Computed values

According to DFT (r2SCAN), Y3ZnGa3Sn2 in P-62m has a volume of 22.2 Å³ per atom.
Experiment gives U (Cmcm) a bulk modulus of 113 GPa (single crystal, 300 K, isotropic average of measured single-crystal elastic constants). At the DFT (r2SCAN) level, elemental uranium (U) in Cmcm, #63 shows a bulk modulus of 161 GPa.
According to DFT (r2SCAN), VFe5 in P4/mmm, #123 has a states at the Fermi level per eV per atom of its element (V 3d) of 0.41 and a states at the Fermi level per eV per atom of its element (Fe 3d) of 0.41.
According to DFT (r2SCAN), Cu4Zn3 in Immm, #71 has a formation energy of -0.09 eV per atom.
At the r2SCAN+U level, Rb2KMnO4 in Imm2, #44 shows a hole mass (along a) of 2.6 m_e, a hole mass (along b) of 4.9 m_e and a hole mass (along c) of 7.6 m_e.
At the DFT (r2SCAN) level, BaMgPdSn2 in P4/nmm, #129 shows a volume of 26.7 Å³ per atom.
At the DFT (r2SCAN) level, Hf4SnGeN2 in P-6m2, #187 shows a states at the Fermi level of 0.36 per eV per atom.
According to DFT (r2SCAN), KTlBeF6 in P21/m, #11 has a hole mass (along b) of 7.8 m_e, a hole mass (at 7° from a) of 8.6 m_e and a hole mass (at 7° from the normal to the ab plane) of 20 m_e.
According to DFT (r2SCAN), MoNi12In3 in P4/mmm has a states at the Fermi level per eV per atom of its element (Mo 4d) of 0.65, a states at the Fermi level per eV per atom of its element (Ni 3d) of 0.50, a states at the Fermi level per eV per atom of its element (In 5s) of 0.052 and a states at the Fermi level per eV per atom of its element (In 5p) of 0.12.
According to DFT (r2SCAN), CaRh2 in Fd-3m, #227 has a unscreened plasma energy of free electrons of 4.74 eV, a lowest plasmon of 9.96 eV, a plasmonic quality −ε1/ε2 at 633 nm of 0.90, a sunlight absorbed by an opaque piece of 30 %, a daylight through a 10 nm film of 24 % and a mean interband ε2 from 800 to 2500 nm of 52.
According to hybrid DFT (HSE06), AgMnV2O7 in C2, #5 has a calculated least direct gap of 1.86 eV.
At the r2SCAN+rVV10 level, C15H18Cl2S2 in C2/c, #15 shows an electrons per atom (filled shells, C 2p) of 3.2, an electrons per atom (filled shells, H 1s) of 0.7, a band centre from the valence band top (filled shells, H 1s) of -5.31 eV, an electrons per atom (filled shells, S 3p) of 3.9, a band centre from the valence band top (filled shells, S 3p) of -3.58 eV and an electrons per atom (filled shells, Cl 3p) of 5.2.
According to r2SCAN+rVV10, C8H6N2O5W in P-1, #2 has an electron mass (at 4° from a) of 0.71 m_e and an electron mass (at 9° from [111]) of 6.0 m_e.
According to r2SCAN+rVV10, La3Se2S in I4/mmm, #139 has a bulk modulus of 79 GPa.
According to DFT (r2SCAN), CaAg3Ga2 in P6/mmm, #191 has a states at the Fermi level of 0.38 per eV per atom.
According to r2SCAN+rVV10, In4SbSe3 in I4/mmm, #139 has a resistivity times mean free path along worst axis of 18.8 ×10⁻¹⁶ Ω m².